Benchmark for In2Te5(II)

Volume
- calculated, r2SCAN+rVV10: 34.94 Å³/atom
- calculated, rVV10: 35.8 Å³/atom
- calculated, r2SCAN+D3(BJ): 35.06 Å³/atom
- calculated, PET-MAD-S 1.6+D3(BJ) (machine-learned potential): 34.36 Å³/atom
- lab: 35.19 Å³/atom (diffraction)